Within LDA, scandium gallium nitride (ScGaN2) (P3m1, trigonal) (-4.5% uniaxial strain along [1-100]) is found to have a volume per atom of 12.3 Å^3/atom.
the Pd-Cu-In compound Pd3CuIn2 (P4/mmm, tetragonal) was studied in LAK, where its volume per atom equals 17.3 Å^3/atom.
Within rVV10, ScSb3Se2Te4 (R3m, rhombohedral) is found to have a volume per atom of 31.2 Å^3/atom.
Within SG4, tantalum aluminum gallium boride (Ta4AlGa3B4) (Cm, monoclinic) is found to have a volume per atom of 12.4 Å^3/atom.
Within r2SCAN-L, Cd2MgBeTeSe3 (Cm, monoclinic) is found to have a volume per atom of 26.5 Å^3/atom.
Within HSE06, Ni2Ag2Zn (I4/mmm) is found to have a volume per atom of 13.8 Å^3/atom.
the Ag-La-Zn-In compound AgLaZnIn2 (I-4m2, tetragonal) was studied in PET-MAD-S 1.6 (machine-learned potential), where its volume per atom equals 23.4 Å^3/atom.
Within PET-OMAD-S (machine-learned potential), GeSiC2 (P-4m2, tetragonal) (+1.2% biaxial strain in the (001) plane) is found to have a volume per atom of 11.3 Å^3/atom.
rock-salt HgS (Fm-3m) was studied in PET-MAD-S 1.6 (machine-learned potential), where its volume per atom equals 21.2 Å^3/atom. Measurements on HgS (F-43m) find a volume of 25.05 Å³/atom (diffraction).
PtSBr2 (P21/m) (-2% biaxial strain in the (100) plane) was studied in LDA, where its volume per atom equals 22.1 Å^3/atom.
strontium gold hafnium selenide (Sr2Au2HfSe5) (C2/m, monoclinic) was studied in PBEsol, where its volume per atom equals 24.7 Å^3/atom.
Cs5H3F2 (C2/m) was studied in PBEsol, where its volume per atom equals 28.5 Å^3/atom.
Within AM05, vacancy-ordered double perovskite Cs2TeI6 is found to have a volume per atom of 46.2 Å^3/atom.
Ga4InP3As2 (R3m, rhombohedral) (+0.5% uniaxial strain along [11-20]) was studied in PBEsol, where its volume per atom equals 22.2 Å^3/atom.
Within PET-OMat-S (machine-learned potential), the Mo-W compound MoW2 (Cmme, orthorhombic) is found to have a volume per atom of 16.0 Å^3/atom.
ScSb2Se2S2Br (C2/m, monoclinic) (+2% uniaxial strain along [010]) was studied in SevenNet-0+D3(BJ) (machine-learned potential), where its volume per atom equals 23.8 Å^3/atom.
HHgCl3 (P-1, triclinic) (at 3 GPa) was studied in rVV10, where its volume per atom equals 21.0 Å^3/atom.
Within GFN1-xTB (tight binding), B2NP (P-4m2, tetragonal) is found to have a volume per atom of 8.9 Å^3/atom.
Within PBEsol, Ga4InAs2Sb3 (R3m, rhombohedral) (-0.75% uniaxial strain along [0001]) is found to have a volume per atom of 27.2 Å^3/atom.
Within r2SCAN, tin germanide (SnGe) (P-6m2, hexagonal) (-0.75% uniaxial strain along [0001]) is found to have a volume per atom of 28.6 Å^3/atom.
Within PBEsol, zinc tantalum selenide (ZnTa2Se6) (P4_2/mnm, tetragonal) is found to have a volume per atom of 22.8 Å^3/atom.
HSbS2 (C2/m, monoclinic) (+0.8% biaxial strain in the (010) plane) was studied in rVV10, where its volume per atom equals 21.9 Å^3/atom.
Mg2STe (I-42d, tetragonal) was studied in TPSS, where its volume per atom equals 28.1 Å^3/atom.
Ge3C (R3m, rhombohedral) was studied in LDA, where its volume per atom equals 16.7 Å^3/atom.